AlRhTa2O8 [Imm2, #44] was studied in MACE-MPA-0 (machine-learned potential), where its shear modulus (Hill average) equals 88.26 GPa, its Young's modulus (Hill average) equals 230.2 GPa, its highest zone-centre vibration of the computed cell equals 779.0 cm⁻¹, its Poisson's ratio (Hill average) equals 0.304, its longitudinal speed of sound in a polycrystal equals 6.372 km/s and its transverse speed of sound in a polycrystal equals 3.382 km/s. Within MACE-MPA-0 (machine-learned potential), Ru2TaNbO8 [Immm, #71] is found to have a shear modulus (Hill average) of 60.87 GPa, a Young's modulus (Hill average) of 165.9 GPa, a highest zone-centre vibration of the computed cell of 632.2 cm⁻¹ and an energy of mixing from RuNbO4 and RuTaO4 in the Cmmm structure of -0.729 meV/atom. HfZrTi2Ge2Si6 [C2, #5] was studied in PET-OMat-S (machine-learned potential), where its shear modulus (Hill average) equals 86.72 GPa, its Young's modulus (Hill average) equals 210.8 GPa, its highest zone-centre vibration of the computed cell equals 362.3 cm⁻¹, its energy of mixing from HfTiGeSi3 and ZrTiGeSi3 in the C2 structure equals -0.252 meV/atom, its Poisson's ratio (Hill average) equals 0.216 and its longitudinal speed of sound in a polycrystal equals 6.351 km/s. VMnP [P4/nmm] was studied in MACE-MPA-0 (machine-learned potential), where its shear modulus (Hill average) equals 70.88 GPa, its Young's modulus (Hill average) equals 187.9 GPa, its elastic constant C11 equals 195.8 GPa, its elastic constant C12 equals 160.5 GPa, its elastic constant C13 equals 143.3 GPa and its elastic constant C33 equals 376.8 GPa. In the lab, HgTe (F-43m) shows a shear modulus of 14.7 GPa, a Young's modulus of 39.4 GPa (290 K, Hill average from single-crystal stiffnesses), a C11 of 53.86 GPa (single crystal, 290 K, ultrasonic), a C12 of 38.1 GPa (zincblende, 290 K), a C44 of 20.4 GPa (single crystal, 290 K) and a Poisson's ratio of 0.344 (isotropic average of measured elastic constants). Within PBE, mercury telluride (HgTe) [F-43m, #216] (remark: doubtful) is found to have a shear modulus (Hill average) of 10.95 GPa, a Young's modulus (Hill average) of 29.68 GPa, an elastic constant C11 of 42.09 GPa, an elastic constant C12 of 30.27 GPa, an elastic constant C44 of 16.53 GPa and a Poisson's ratio (Hill average) of 0.355. BiSbSeTe2 [Cm, #8] was studied in PET-MAD-S 1.6 (machine-learned potential), where its shear modulus (Hill average) equals 12.32 GPa, its Young's modulus (Hill average) equals 30.61 GPa, its Poisson's ratio (Hill average) equals 0.242, its longitudinal speed of sound in a polycrystal equals 2.342 km/s, its transverse speed of sound in a polycrystal equals 1.367 km/s and its elastic Debye temperature equals 140.0 K. Cd8TeSe6S [F-43m, #216] was studied in Stillinger-Weber (force field), where its shear modulus (Hill average) equals 30.30 GPa, its Young's modulus (Hill average) equals 76.32 GPa, its highest zone-centre vibration of the computed cell equals 334.1 cm⁻¹, its energy of mixing from Cd4Se3S and Cd4TeSe3 in the P-43m structure equals 6.182 meV/atom, its Poisson's ratio (Hill average) equals 0.260 and its longitudinal speed of sound in a polycrystal equals 4.056 km/s. Within MACE-MPA-0 (machine-learned potential), W3Mo2Ru [Amm2] is found to have a shear modulus (Hill average) of 96.40 GPa, a Young's modulus (Hill average) of 260.1 GPa, a highest zone-centre vibration of the computed cell of 190.0 cm⁻¹, a Poisson's ratio (Hill average) of 0.349, a longitudinal speed of sound in a polycrystal of 5.253 km/s and a transverse speed of sound in a polycrystal of 2.530 km/s. Within PBEsol, Hg4Te3Se [P-43m, #215] is found to have a shear modulus (Hill average) of 13.61 GPa, a Young's modulus (Hill average) of 37.01 GPa, an elastic constant C11 of 54.44 GPa, an elastic constant C12 of 38.82 GPa and an elastic constant C44 of 19.73 GPa. Nb3CoNi7 [Cm, #8] was studied in MACE-MPA-0 (machine-learned potential), where its shear modulus (Hill average) equals 94.08 GPa, its Young's modulus (Hill average) equals 246.4 GPa, its highest zone-centre vibration of the computed cell equals 237.8 cm⁻¹ and its energy of mixing from Nb3Co8 and Nb3Ni8 in the C2/m structure equals -3.810 meV/atom. Within PET-OMat-S (machine-learned potential), TiNiSi4 [R-3m, #166] is found to have a shear modulus (Hill average) of 63.91 GPa, a Young's modulus (Hill average) of 163.1 GPa, an elastic constant C11 of 188.5 GPa, an elastic constant C12 of 94.86 GPa, an elastic constant C13 of 72.71 GPa and an elastic constant C33 of 235.9 GPa. FePdAs2Se2 [P21] was studied in PBEsol, where its shear modulus (Hill average) equals 84.51 GPa, its Young's modulus (Hill average) equals 209.6 GPa, its Poisson's ratio (Hill average) equals 0.240, its longitudinal speed of sound in a polycrystal equals 5.628 km/s and its transverse speed of sound in a polycrystal equals 3.292 km/s.